Computed values

PET-OMat-S (machine-learned potential) predicts that Mg3AsH3 in Pm-3m has a lowest optical phonon frequency at Γ (imaginary shown as negative) of -301.3 cm-1.
GGA-PBEsol predicts that hexagonal RbMgF3 (+1.2% biaxial strain in the (0001) plane) has a mean atomic volume of 14.2 Å³ per atom.
GGA-PBE gives SnGeSi10 in Cm (-2.4% biaxial strain in the (010) plane) a mean atomic volume of 21.0 Å³ per atom.
PET-MAD-S 1.6 (machine-learned potential) gives Os2MgZn4Ga in R-3m a ΔE_f of 0.20 eV/atom.
EAM (force field) predicts that WAg3 in I4/mmm (remark: doubtful: it relaxed to a cell whose proportions differ from the given one's by over 8%) has a Hill-averaged shear modulus G_H of 38.78 GPa, a Young's modulus E in the Hill approximation of 105.5 GPa, a C11 of 150.4 GPa, a C12 of 112.3 GPa, a C13 of 112.3 GPa and a C33 of 155.9 GPa.
WC gives PtNiSi4 in R-3m (at 2.5 GPa) a DOS near E_F (about ±0.2 eV) of 0.321 states/eV per atom.
GGA-PBEsol gives ordered Ge0.75Sn0.25 in P-3m1 (-1.6% biaxial strain in the (0001) plane) a lattice parameter along the a axis of 4.095 Å, a c of 13.76 Å, a theoretical density of 5.596 g/cm³, a nearest-neighbor distance averaged over all atoms of 2.489 Å, a shortest Sn nearest-neighbour distance of 2.570 Å and a maximum distance from Sn to its first-shell neighbors of 2.800 Å.
GGA-PBEsol gives Ti3Fe5 in Im-3m a net magnetization of 0.53 Bohr magnetons per atom.
GGA-PBE predicts that GaAl2N3 in Immm (-2% biaxial strain in the (001) plane) (remark: without LO-TO splitting) has a highest Γ-point phonon frequency of 663 cm-1.
rev-vdW-DF2 gives Pt4Se7Te in Cm (-0.8% biaxial strain in the (001) plane) a calculated E_gap of 0.00 eV.
SCAN gives Heusler MnNi2Ge in Fm-3m (at 5 GPa) a net magnetization of 1.06 Bohr magnetons per atom.
LDA gives SnSeTe in P3m1 a ΔE_f of -0.20 eV/atom.
GGA-PBE gives ordered Cd0.25Hg0.25Zn0.5S in P3m1 a theoretical density of 5.106 g/cm³, a nearest-neighbor distance averaged over all atoms of 2.433 Å, a lattice parameter along the a axis of 4.017 Å, a c of 13.31 Å and an average of the 4 shortest interatomic distances from the Cd site of 2.530 Å.
GGA-PBEsol predicts that SbBiO4 in Cmcm (remark: doubtful) has a hole conductivity effective mass (directional harmonic mean) of 1.141 m0.
GGA-PBEsol predicts that anti-K2NiF4-type Ca4Sb2O (-3% biaxial strain in the (001) plane, other dimensions held) has a nearest-neighbor distance averaged over all atoms of 2.625 Å, a shortest Sb nearest-neighbour distance of 3.119 Å and a maximum distance from Sb to its first-shell neighbors of 3.217 Å.
GGA-PBE gives Ti2W2AlC3 in P3m1 (+2% uniaxial strain along [0001], other dimensions held) a DOS near E_F (about ±0.4 eV) of 0.306 states/eV per atom, a strain energy E_s of 4.972 meV atom⁻¹ and an axial stress under uniaxial loading (tensile positive) of 6.671 GPa.
MACE-MPA-0 (machine-learned potential) gives Nd2O3 in P-3m1 a mean atomic volume of 15.6 Å³ per atom. As measured, Nd2O3 (P321) has a volume of 15.35 Å³/atom (diffraction).
GGA-PBE predicts that CdHg3STe3 in Pmm2 has a mean atomic volume of 34.1 Å³ per atom.
PW91 gives HfZrS3O in Pm (remark: doubtful: it includes the strain energy of another functional's geometry) a total-energy difference E − E(ordered Amm2) of -10.52 meV atom⁻¹.
PBE0@PBE predicts that GeSn2N4 in P21/m (at 5 GPa) has a calculated E_gap of 2.77 eV.
GGA-PBEsol gives ordered PdGe0.25Si0.75 in Pm a mean atomic volume of 14.9 Å³ per atom.
LDA predicts that Nb4CN3 in P3m1 has a mean atomic volume of 10.6 Å³ per atom.
r²SCAN predicts that Sr2BiTaO6 in Amm2 has a calculated direct band gap of 1.929 eV.
LDA gives Ga2NP in P-3m1 a mean atomic volume of 12.7 Å³ per atom.